Simulation summary

Compound & Symmetry & Theory & Remark & Average volume per atom [Å³/atom] & measured \\
\hline
cubic HgTe (mercury telluride) & F$\bar{4}$3m & LDA & - & 33.9 & volume = 33.50 Å³/atom (diffraction) \\
orthorhombic Na$_{2}$LiN$_{3}$O$_{6}$ & Imm2 & PBEsol & - & 12.3 & - \\
monoclinic PdNiSi$_{2}$ & P2$_{1}$/m & PBEsol & - & 13.2 & - \\
orthorhombic ZrTi$_{3}$O$_{8}$ & Cmmm & PBE+U & - & 11.5 & - \\
Al3GaPAs3 & Pm & GFN1-xTB (tight binding) & - & 22.0 & - \\
monoclinic GaAl$_{4}$As$_{5}$ & Cm & PET-OMat-S (machine-learned potential) & - & 23.6 & - \\
trigonal MnNiSeTe & P3m1 & PBE & doubtful & 18.8 & - \\
triclinic Ba$_{3}$B$_{6}$Sn$_{2}$O$_{16}$ & P$\bar{1}$ & PBEsol & - & 12.4 & - \\
tetragonal VNbO$_{4}$ & I$\bar{4}$m2 & PBEsol & - & 12.0 & - \\
cubic Cu$_{3}$PtAl$_{12}$ & Im$\bar{3}$m & PBE & - & 15.2 & - \\
hexagonal Ge$_{3}$Sn$_{3}$P$_{2}$N$_{6}$ & P$\bar{6}$ & PBE & - & 18.0 & - \\
rhombohedral Zn$_{2}$SnSiO$_{6}$ & R3 & SevenNet-l3i5+D3(BJ) (machine-learned potential) & - & 10.4 & - \\
rhombohedral Ta$_{3}$CP$_{2}$ & R32 & PBEsol & - & 14.2 & - \\
hexagonal V$_{2}$WC$_{3}$ & P$\bar{6}$2c & PET-OMat-S (machine-learned potential) & - & 9.7 & - \\
monoclinic NbW$_{3}$SeS$_{3}$Te$_{4}$ & Pm & PBE+D3(BJ) & - & 21.4 & - \\
trigonal GeSiC & P3m1 & PET-OMat-S (machine-learned potential) & - & 14.1 & - \\
hexagonal Sc$_{2}$Al & P6$_{3}$/mmc & PBE & - & 21.3 & - \\
diamond cubic Si & Fd-3m & r²SCAN & - & 20.2 & volume = 20.02 Å³/atom (298 K, diffraction) \\
cubic Al$_{4}$AsP$_{3}$ & P$\bar{4}$3m & r²SCAN & - & 21.0 & - \\
h-TiAl$_{2}$ & - & PBE & - & 16.0 & volume = 16.09 Å³/atom (diffraction) \\
zinc-blende InSb & F-43m & optB88-vdW & - & 36.8 & volume = 34.12 Å³/atom (diffraction) \\
monoclinic Ta$_{3}$Nb$_{3}$C$_{2}$N$_{4}$ & C2 & PBE & - & 11.8 & - \\
monoclinic Cd$_{3}$HgS$_{2}$Se$_{2}$ & Cm & Stillinger-Weber (force field) & - & 26.3 & - \\
hexagonal WN (tungsten mononitride) & P6$_{3}$/mmc & PBEsol & - & 9.9 & WN (P-6m2): volume = 10.23 Å³/atom (diffraction) \\